At the WC level, wurtzite SiGe (space group P63mc) (+2.4% biaxial strain in the (0001) plane, other dimensions held) (remark: doubtful: the gap is so narrow that the bands may be crossed or inverted) shows a calculated smallest direct gap of 0.035 eV.
At the DFT-HSE06 level, Rb2AsF5 (space group I4mm, no. 107) (cell parameters taken from Cs2AsF5) shows a lowest optical phonon at the zone centre (negative if imaginary) of -29.37 cm⁻¹.
According to r²SCAN+D3(BJ), SnS2 (space group R-3m, no. 166) (under uniaxial strain of +4.5% in the [1-100] direction) has a calculated smallest direct gap of 1.906 eV. Experiment gives unstrained SnS2 (CdI2 type, P-3m1) a smallest direct gap of 2.88 eV (single crystal, forbidden direct transitions, optical absorption).
According to rVV10, Ga3Tl3SeS2Te3 (space group P1, no. 1) (under 2 GPa) has a longest distance from S to its first shell of neighbours of 2.278 Å and a change in volume of -11.50 %.
At the DFT-PBEsol level, ZnPtLa (space group P63/mmc, no. 194) (remark: doubtful) shows a density of states within about 0.2 eV of the Fermi level of 0.662 states/eV per atom.
At the DFT-HSE06 level, Au2O3 (space group Fdd2) shows a calculated smallest direct gap of 2.770 eV.
At the DFT-PBEsol level, Cu3ZnLa2 (space group Pmm2, no. 25) shows a formation energy of -0.20 eV/atom.
According to DFT-HSE06, RuB2 (space group Pmmn, no. 59) (-1% (100) biaxial strain) has a density of states within about 0.2 eV of the Fermi level of 0.125 states/eV per atom, an energy relative to the unstrained cell of 3.811 meV/atom and a mean in-plane stress, positive in tension of -6.861 GPa.
At the DFT-HSE06 level, Nb2TaN3 (space group P4/mmm, no. 123) shows a density of states within about 0.2 eV of the Fermi level of 0.556 states/eV per atom.
According to DFT-r2SCAN, AlHfC2 (space group P4/mmm, no. 123) has an elastic constant C13 of 119.5 GPa, an elastic constant C33 of 367.4 GPa, an elastic constant C44 of 95.75 GPa, a Poisson's ratio (Hill average) of 0.268, a longitudinal speed of sound in a polycrystal of 6.643 km/s and a transverse speed of sound in a polycrystal of 3.741 km/s.
According to r²SCAN+D3(BJ), HBr phase III (space group Cmc21, no. 36) (under 0.5 GPa) has a volume of 20.8 Å³/atom. When HBr (Cmc21) at ambient pressure is measured, the volume is 23.36 Å³/atom (diffraction).
At the PET-OMAD-S (machine-learned potential) level, BAlN2 (space group R3m) (remark: without LO-TO splitting) shows a highest zone-center phonon frequency of 1150 cm-1.